Q: What does DFT-HSE06 give for SnSiO4 [C2, No. 5]?
A: The computed electronic band gap is 4.87 eV.

When AlAs (zinc blende, F-43m) is measured, the highest zone-centre phonon is 363 cm⁻¹ (Raman).
Task: estimate the PET-MAD-S 1.6 (machine-learned potential) result for wurtzite AlAs [P6_3mc, No. 186] (remark: without LO-TO splitting).
Answer: highest optical phonon frequency at Γ 368 cm-1

Q: What does DFT-PBEsol give for Pb2SeTe [R3m] (remark: without LO-TO splitting)?
A: The highest optical phonon frequency at Γ is 152 cm-1.

Task: estimate the PBEsol+SOC result for HgZrNSb [P3m1] (on the lattice of HgTiNSb) (remark: doubtful).
Answer: D(E) averaged from about 0.2 eV below to about 0.2 eV above E_F 0.212 states/eV per atom

Q: What does DFT-HSE06 give for Hf2MoTiO8 [Pm, No. 6] (remark: not the ground state)?
A: The largest atomic spin magnetic moment is 1.092 μ_B.

Task: estimate the DFT-PBEsol result for Al4AsSb3 [I-42m, No. 121] (under biaxial strain of -1.2% in the (001) plane).
Answer: hole effective mass (harmonic mean over directions) 0.187 m_e, strain energy per atom 2.228 meV atom⁻¹ and avg. in-plane stress (+ = tension) -1.066 GPa

Q: What does DFT-PBEsol give for ZrNbCN [R3m, No. 160]?
A: The D(E) averaged from about 0.2 eV below to about 0.2 eV above E_F is 0.334 states/eV per atom and the Fermi velocity averaged over the Fermi surface is 6.677 10⁵ m/s.

When Ni (Fm-3m) is measured, the plasma energy is 4.88 eV (Drude fit by eye to infrared optical constants) and the product of resistivity and mean free path is 18.3 10⁻¹⁶ Ω m² (film, 295 K, by Fuchs' model, Fuchs-Sondheimer fit of resistivity against thickness).
Task: estimate the RPBE result for Ni (treated as non-magnetic).
Answer: Drude plasma energy ħω_p averaged over directions 6.024 eV, direction-averaged resistivity scaling figure of merit (ρ_0λ) 3.199 10⁻¹⁶ Ω m² and energy with respect to the ferromagnetically initialized state 62.37 meV per Ni atom

Task: estimate the DFT (LDA) result for WMoN2 [P3m1] (+1.2% biaxial strain in the (0001) plane).
Answer: D(E) averaged from about 0.4 eV below to about 0.4 eV above E_F 0.714 states/eV per atom

Q: What does DFT-PBE give for BaCaTi2O6 [P4/mmm, No. 123]?
A: The computed minimum direct energy gap is 2.154 eV.

Task: estimate the DFT-PBEsol result for KLaZr2O6 [Pmm2, No. 25] (remark: without LO-TO splitting).
Answer: highest optical phonon frequency at Γ 747 cm-1

In the lab, Cu2S (P43212) shows a volume of 15.02 Å³/atom (diffraction).
Task: estimate the revPBE result for Cu2S [Pn-3m, No. 224].
Answer: volume per atom 20.7 Å³/atom

Task: estimate the DFT-PBEsol result for CuTlSe2 [I-42d] (-1.5% biaxial strain in the (110) plane).
Answer: strain energy per atom 3.351 meV atom⁻¹ and avg. in-plane stress (+ = tension) -1.374 GPa

Q: What does DFT-r2SCAN give for B6NP3Sb2 [P3m1, No. 156]?
A: The E_form is 0.13 eV/atom.

Task: estimate the SevenNet-0 (machine-learned potential) result for BaSrZrTiO6 [F-43m] (at 5 GPa).
Answer: volume per atom 13.4 Å³/atom

Q: What does DFT-HSE06 give for tetragonal perovskite PbVO3 (ferromagnetic (110) sheets with alternating magnetization)?
A: The computed electronic band gap is 2.88 eV.

Task: estimate the LAK result for NaBiO3 [R3c, No. 161] (initial symmetry: Cc (No. 9)) (remark: doubtful: it includes the strain energy of another functional's geometry).
Answer: energy relative to the R-3c phase -13.49 meV atom⁻¹

Q: What does DFT (LDA) give for Ta3NbC3Si [Immm, No. 71]?
A: The D(E) averaged from about 0.2 eV below to about 0.2 eV above E_F is 0.432 states/eV per atom.

Task: estimate the PET-OMat-S (machine-learned potential) result for Ti2AlAs3 [P-6m2, No. 187].
Answer: lowest optical phonon frequency at Γ (imaginary shown as negative) 85.24 cm-1

Task: estimate the DFT-PBEsol result for Fe2CoPd [Pmmm, No. 47] (under biaxial strain of -1% in the (010) plane).
Answer: volume per atom 12.1 Å³/atom

Q: What does PET-MAD-S 1.6 (machine-learned potential) give for As3Se2S [P-3m1, No. 164]?
A: The C44 is 31.18 GPa, the Poisson's ratio ν_H in the Hill approximation is 0.367, the longitudinal sound velocity v_l (polycrystalline) is 4.234 km s⁻¹, the v_t (polycrystal) is 1.941 km s⁻¹ and the Debye characteristic temperature from elastic data is 238.0 K.

Q: What does HSE06@PBE give for Ca3AsCl3 [Pm-3m]?
A: The computed minimum direct energy gap is 2.826 eV.

Q: What does DFT-PBE give for SrCoSO2 [P4/mmm]?
A: The volume per atom is 14.6 Å³/atom.

Q: What does PET-MAD-S 1.6 (machine-learned potential) give for VZn2Al [P4/mmm, No. 123] (under biaxial strain of -2% in the (100) plane)?
A: The strain energy per atom is 7.514 meV atom⁻¹ and the avg. in-plane stress (+ = tension) is -4.594 GPa.

Task: estimate the DFT-PBE result for Ti3WGe8 [Amm2, No. 38].
Answer: computed electronic band gap 0.00 eV

Q: What does REBO (force field) give for a nanosheet of MoS2 (in-plane ε_xx = ε_yy = -0.8%)?
A: The strain energy per atom is 2.347 meV atom⁻¹ and the mean normal membrane stress (tension positive) is -1.647 N/m.

Q: What does PET-OMat-S (machine-learned potential) give for V2PtNiSi4 [Pm] (remark: without LO-TO splitting)?
A: The highest optical phonon frequency at Γ is 425 cm-1.

Task: estimate the SevenNet-0 (machine-learned potential) result for stannite Cu2HgSiTe4 [I-42m].
Answer: E_form -0.14 eV/atom

Q: What does MACE-MPA-0 (machine-learned potential) give for HgTe [P6_422, No. 181]?
A: The lowest optical phonon frequency at Γ (imaginary shown as negative) is -33.12 cm-1.

Q: What does vdW-DF-cx give for Ru3Cu4Al3 [Pm, No. 6]?
A: The D(E) averaged from about 0.2 eV below to about 0.2 eV above E_F is 0.534 states/eV per atom.

Q: What does DFT-PBE give for siegenite (CoNi2S4) (pressure: 12 GPa)?
A: The D(E) averaged from about 0.4 eV below to about 0.4 eV above E_F is 0.435 states/eV per atom.

Q: What does SevenNet-0 (machine-learned potential) give for Sc2Zr2O7 [Fd-3m, No. 227]?
A: The bulk modulus B_0 is 175 GPa.